| Compound | Symmetry | Case | Functional | Remark | Result | experimental value |
|---|---|---|---|---|---|---|
| SbSBr | Pnma | neutral Sb-on-S antisite, 24-atom cell, from the pure elements | LDA | doubtful: it includes the strain energy of another functional's geometry | formation energy 1.91 eV | - |
| MgY3O | R-3m | Cd substituting for Mg, 1 in 7 | r²SCAN | - | substitution energy -0.70 eV | - |
| CaGeO3 perovskite | Pnma | - | GGA-PBEsol | - | volume 10.4 Å³/atom | volume 10.32 Å³/atom (diffraction) |
| potassium ditungstate (010) surface | P2$_{1}$/c | 20.6-Å-thick slab | BEEF-vdW | - | ionization energy 5.66 eV | - |